DFT results

AgCo₇ [No. 42] | mBEEF | magnetic moment per atom 1.56 μ_B/atom
BaTeWO6 [P3] | MS2 | calculated smallest direct gap 3.305 eV
PdRaCl₆ [No. 166] | PBEsol | ΔHf -1.24 eV/atom
Ga₂Se₂Te [No. 109], biaxially strained by +1.5% in the (001) plane | MACE-MPA-0 (machine-learned potential) | atomic volume 30.7 Å^3/atom [measured: unstrained Ga2Se2Te (I41md): volume 28.26 Å³/atom (diffraction)]
zircon-type ytterbium orthovanadate | r²SCAN (remark: 4f levels left out) | calculated band gap Eg 3.27 eV [measured: band gap 3.79 eV (optical absorption)]
Cu4CrTe3Se [Cm] | SOGGA11 | magnetic moment per atom 0.22 μ_B/atom
Al₃GaSc₃N₇ [No. 160] | PET-MAD-S 1.6 (machine-learned potential) (remark: without LO-TO splitting) | highest-frequency Γ mode without LO–TO splitting 778 cm-1
Ag₃Pt₃La₂ [No. 38] | r²SCAN | atomic volume 21.3 Å^3/atom